Simulation summary

F2 H1 K1 in I4/mcm, (110) plane strained biaxially by +1.2% by DFT-PBE -> E(ε) − E(0) 0.736 meV/atom, mean biaxial stress (tension positive) 0.666 GPa
Ge2 La1 Pd2 in I4/mmm, [001] axis strained uniaxially by -4.5% by SevenNet-l3i5 (machine-learned potential) -> E(ε) − E(0) 6.694 meV/atom, longitudinal stress in uniaxial tension (+) or compression (−) -2.366 GPa
Co1 Ge1 Pd1 in P4/nmm by DFT-PBEsol -> calculated bandgap 0.00 eV
Ag1 Al2 Cu1 S4 in I4̄ by PBE+D3 -> CBM effective mass 0.21 m_0
La1 Si4 Ti3 in Pm, (010) plane strained biaxially by -2.4% by MACE-MPA-0 (machine-learned potential) -> mean atomic volume 17.2 Å³/atom
Na1 P1 Pd1 Se4 in I4/mcm, (100) plane strained biaxially by -0.5% by PET-OMAD-S (machine-learned potential) -> E(ε) − E(0) 0.251 meV/atom, mean biaxial stress (tension positive) -0.325 GPa
Mo2 Se1 Te7 W2 in P3m1 by DFT-PBE -> orientationally averaged effective hole mass (harmonic average) 1.307 m_0
O5 Ti1 W1 in Pmn2₁ by DFT-PBE -> longest O bond length in the first coordination shell 2.009 angstrom
InGaN2 in P-4m2 by DFT (r2SCAN) -> calculated bandgap 0.82 eV; vs experiment: In0.5Ga0.5N (alloy, wurtzite, P63mc): band gap 1.75 eV (film, 295 K, optical absorption)
NbC in F-43m by DFT-PBEsol -> DOS within ~0.2 eV of EF 0.495 states/eV per atom, average Fermi velocity 5.382 10⁵ m/s, polycrystalline shear modulus in the Voigt-Reuss-Hill approximation 67.41 GPa, Hill-averaged Young's modulus 183.4 GPa, elastic constant C11 297.2 GPa, elastic constant C12 179.1 GPa; vs experiment: NbC (Fm-3m): shear modulus 198 GPa (room-temperature experiment of Brown et al. 1966), Young's modulus 580 GPa
GeSiO4 in Cmmm by DFT-PBE -> static dielectric constant κ 13.4
Ga2 Ge2 Te5 in P3̄m1, (0001) plane strained biaxially by +2% by r2SCAN+rVV10 -> lattice strain perpendicular to the (0001) planes -2.021 %
Ga6 La1 Pd1 in P4/mmm, (110) plane strained biaxially by -3.6% by DFT-PBE -> DOS within ~0.2 eV of EF 0.283 states/eV per atom, mean biaxial stress (tension positive) -4.091 GPa
Bi1 O3 Sc1 in Pnma, +3% uniaxial deformation along [100], cell otherwise fixed by DFT-PBEsol -> CBM effective mass 0.55 m_0
Bi1 O6 Sc3 in R3, [0001] axis strained uniaxially by +0.5% by MACE-MPA-0 (machine-learned potential) -> mean atomic volume 13.1 Å³/atom
O6 Pb2 Sn1 Zr1 in P4/mmm by DFT-PBE -> calculated smallest valence-to-conduction band gap at the same k-point 2.477 eV
Cs₂SnI₆ double perovskite, (001) plane strained biaxially by +1.5% by PBEsol+D3 (remark: without LO-TO splitting) -> highest-frequency Γ mode without LO–TO splitting 164 cm⁻¹
MoWO6 in P4mm, -1.2% uniaxial strain along [110] by GW (G₀W₀@PBE) (remark: doubtful: the cells may differ in a second way, such as a distortion that only some of them made, so their differences needn't come from the stated change) -> calculated smallest valence-to-conduction band gap at the same k-point 1.036 eV
CdI2-type MgCl₂, (0001) plane strained biaxially by +1% by DFT (LDA) -> CBM effective mass 0.35 m_0
Ge1 Hf1 Nb1 O8 Si1 in Cm by DFT (r2SCAN) -> calculated bandgap 0.00 eV
AsSbSTe2, sheet by DFT-PBEsol (remark: doubtful: the k-points may have missed a band edge, or a crossing of bands) -> electron affinity 4.87 eV
HgZn3O4 in P3m1 by AM05 -> mean atomic volume 13.1 Å³/atom
Li2ZnSnS4 in I-42m, +1.5% uniaxial strain along [100] by DFT (LDA) -> E(ε) − E(0) 0.430 meV/atom, longitudinal stress in uniaxial tension (+) or compression (−) 0.466 GPa
Cd1 S1 in P6₃mc by rev-vdW-DF2 -> mean atomic volume 26.2 Å³/atom; vs experiment: Cd1 S1 (F-43m): volume 24.81 Å³/atom (diffraction)
Co2 Cs1 F9 K2 in P6₃/mmc by DFT (r2SCAN) -> largest single-site spin moment (m_max) 3.190 Bohr magnetons
brannerite-type ZnV₂O₆, (001) plane strained biaxially by -1.6% by DFT (r2SCAN) -> cell length a 9.106 angstrom, b-axis length 3.441 angstrom, unit-cell edge length c 6.701 angstrom, crystallographic density Dx 4.451 g/cm3, average nearest-neighbor distance 1.742 angstrom, min. Zn–1NN distance 1.973 angstrom; vs experiment: ZnV2O6 (monoclinic ambient phase, C2/m): a = 9.265, b = 3.524, c = 6.589 Å (300 K, powder XRD, on the paper's own axes); unstrained ZnV2O6 (C2): density 4350 kg/m³
B6 O1 in R3̄m by BLYP (remark: doubtful) -> orientationally averaged effective hole mass (harmonic average) 0.562 m_0
Ge2 O8 Pb1 Si1 in Cmmm by DFT-PBE (remark: doubtful: it includes the strain energy of another functional's geometry) -> enthalpy of formation -1.54 eV atom⁻¹
Ti3Al3C5 in P63/mmc by vdW-DF-C09 (remark: doubtful: it includes the strain energy of another functional's geometry) -> enthalpy of formation -0.55 eV atom⁻¹
Al1 In1 N2 in P3m1, [0001] axis strained uniaxially by +1.5% by DFT-PBEsol -> CBM effective mass 0.12 m_0
Al2 C4 Ta3 Ti3 in P3m1, +1% (101̄0) biaxial strain, out-of-plane dimension fixed by DFT (LDA) -> DOS within ~0.4 eV of EF 0.330 states/eV per atom
Ga2 In1 P3 in Imm2, 8 GPa by PBE0@PBE -> calculated smallest valence-to-conduction band gap at the same k-point 2.971 eV